Formula	Symmetry	Case	observed	Functional	Theoretical energy band gap [eV]
Ca3Ac2Sn3	P63/mcm	-	-	r2SCAN+rVV10	0.00
Sr2MgPoO6	P21/c	-	-	DD-r2SCANH with spin-orbit coupling	3.85
Co2Si2O7	P-31m	-	-	DFT (r2SCAN)	1.92
CuHgSi3As5	P1	-	-	hybrid DFT (HSE06)	1.09
AgAsSe2	P21/c	-	AgAsSe2 (rocksalt (B1), Fm-3m): band gap = 0.9 eV	hybrid DFT (HSE06)	0.42
V3BC	C2/m	-	-	DFT (r2SCAN)	0.00
LiHfON	I41md	-	-	PBE0	4.55
LaN	Pnma	-	-	DD-r2SCANH with spin-orbit coupling	0.70
LiGaGe-type lithium zinc antimonide	-	-	-	hybrid DFT (HSE06)	1.03
Cs3Ag3P2	R-3m	-	-	hybrid DFT (HSE06)	2.12
CsLuSe2	P63/mmc	-	-	hybrid DFT (HSE06)	2.64
Sr2ZnZrO5	Ima2	-	-	DFT (r2SCAN)	3.42
TiSeS2	P21/m	-	-	hybrid DFT (HSE06)	1.11
LiAlS2	Pna21	-	-	hybrid DFT (HSE06)	5.34
RuPS	P21/c	start: HSE06	-	GW (G0W0@HSE06)	2.05
LiCoH3	Pm-3m	-	-	hybrid DFT (HSE06)	0.00
cesium silver bismuth bromide (Cs2AgBiBr6)	R-3m	-	Cs2AgBiBr6 (double perovskite, Fm-3m): band gap = 2.19 eV	HSEsol	1.69
Sr3BeSiP4	C2	-	-	hybrid DFT (HSE06)	1.77
Zr2BiAs	P63/mmc	-	-	hybrid DFT (HSE06)	0.00
PtTeCl	P21/c	-	-	hybrid DFT (HSE06)	0.88
Cd3C2Se2I4	Pm	-	-	hybrid DFT (HSE06)	2.66
TlCu3Se2	C2/m	-	-	hybrid DFT (HSE06)	0.75
thallium tetrafluoroaluminate (TlAlF4)	P4/mmm	-	-	hybrid DFT (HSE06)	5.47
RbBa2Br5	I4/mcm	-	-	hybrid DFT (HSE06)	5.25
Cs3Sc2Br9	P-3m1	-	-	HSE06 with spin-orbit coupling	4.00
CaNb2O4	Pc	-	-	hybrid DFT (HSE06)	2.16
KCuS	Cmcm	-	-	hybrid DFT (HSE06)	2.61
Tl2Ag2TeS	P21/m	-	-	hybrid DFT (HSE06)	1.07
LiBe2(BO3)F2	C2	-	-	DFT (r2SCAN)	6.99
Li2Be3GeN4	C2/m	-	-	DFT (r2SCAN)	3.61
CsRbO	F-43m	-	-	hybrid DFT (HSE06)	2.85
LaF3	P63/m	-	LaF3 (P-3c1): band gap = 11.2 eV (at an unstated temperature)	PBE0	10.54